Calculated properties

Within PET-OMat-S (machine-learned potential), TaNbW2C4 in P2/m (under biaxial strain of -0.5% in the (100) plane) is found to have an energy relative to the unstrained cell of 0.918 meV/atom and a mean in-plane stress, positive in tension of -2.659 GPa.

HfZrSn2O8 in P2 was studied in DFT (r2SCAN), where its density equals 7.262 g/cm³, its mean distance to the nearest neighbour equals 2.035 Å, its lattice constant a equals 4.882 Å, its lattice constant b equals 5.718 Å, its lattice constant c equals 5.203 Å and its β of the conventional cell equals 90.47 °.

Within DFT (PBE), InAlN2 in Pmc2_1 (under biaxial strain of +2.4% in the (001) plane) is found to have a volume of 13.5 Å³ per atom.

Pb5STe4 in I4/mmm (under biaxial strain of +1% in the (001) plane) was studied in AM05, where its volume equals 33.4 Å³ per atom.

GeCSe4 in C2 was studied in DFT (PBE), where its formation energy equals 0.28 eV per atom.

Within DFT (PBEsol), PdPt3 in Pm-3m is found to have a bulk modulus of 270 GPa.

Ga5PAsSb3 in R3m was studied in DFT (PBEsol), where its formation energy equals -0.16 eV per atom.

In6Ga2Te7S in Amm2 (+2% uniaxial strain along [100]) was studied in DFT (PBEsol), where its volume equals 29.5 Å³ per atom.

Within WC, PbCdSSe in Pmm2 is found to have a volume of 25.5 Å³ per atom.

YCo3B2 in P6/mmm was studied in DFT (LDA), where its density of states within about 0.2 eV of the Fermi level equals 0.574 states/eV per atom.

Within RPBE, Mg2ZnCdO4 in P-4m2 ([110] axis strained uniaxially by -1%) is found to have a volume of 13.7 Å³ per atom.

TaSbO5 in Pm was studied in PET-OMat-S (machine-learned potential) (remark: without LO-TO splitting), where its highest zone-center phonon equals 856 cm⁻¹.

Ti3NbAl2C2 in P3m1 was studied in DFT (r2SCAN), where its density of states within about 0.4 eV of the Fermi level equals 0.329 states/eV per atom.

HgZnS2 in P3m1 (-1.2% biaxial strain in the (0001) plane) was studied in DFT (LDA), where its volume equals 21.4 Å³ per atom.

ZrMoN2 in R-3m was studied in MACE-MPA-0 (machine-learned potential), where its shear modulus (Hill average) equals 69.45 GPa, its Young's modulus (Hill average) equals 188.9 GPa, its elastic constant C11 equals 322.6 GPa, its elastic constant C12 equals 179.4 GPa, its elastic constant C13 equals 188.0 GPa and its elastic constant C33 equals 272.6 GPa.

MgMnS2 in C2/m (under +2.25% shear between [001] and [010]) was studied in DFT (PBE), where its electron effective mass equals 1.18 electron masses.

Within DFT (PBEsol), YScGa2N4 in R3m is found to have a lattice constant a of 3.173 Å, a lattice constant c of 30.48 Å, a density of 6.172 g/cm³ and a mean distance to the nearest neighbour of 2.206 Å.

Within DFT (r2SCAN), Cd2SSe in P-4m2 (under +2.4% shear between [100] and [001]) is found to have a calculated smallest direct gap of 1.257 eV.

Within PET-OMat-S (machine-learned potential), Mg5ZnO6 in Cmmm is found to have a volume of 9.7 Å³ per atom.

Within GFN1-xTB (tight binding), open-framework elemental silicon (Si24) is found to have a bulk modulus of 72 GPa. Experiment gives it a bulk modulus of 91 GPa (powder, synchrotron X-ray diffraction in a diamond anvil cell).

Within DFT (PBEsol), Na2SiMoO6 in R-3 is found to have a formation energy of -2.23 eV per atom.

Within DFT (PBEsol), Ga4Al2P5As in Pmm2 (-1.5% [010] uniaxial strain, lateral dimensions fixed) is found to have a hole mass (harmonic mean over directions) of 0.237 m_e, an energy relative to the unstrained cell of 2.334 meV/atom and a uniaxial stress, positive in tension of -2.447 GPa.

Within DFT (PBEsol), Mg3Cd2O5 in I4/mmm (under biaxial strain of +2.4% in the (100) plane) is found to have a calculated band gap of 0.62 eV.

Ni2AuSn in P4_2/mmc was studied in MACE-MPA-0 (machine-learned potential), where its shear modulus (Hill average) equals 32.04 GPa, its Young's modulus (Hill average) equals 89.45 GPa, its highest zone-centre vibration of the computed cell equals 195.8 cm⁻¹ and its energy relative to the Fm-3m order equals 58.00 meV/atom.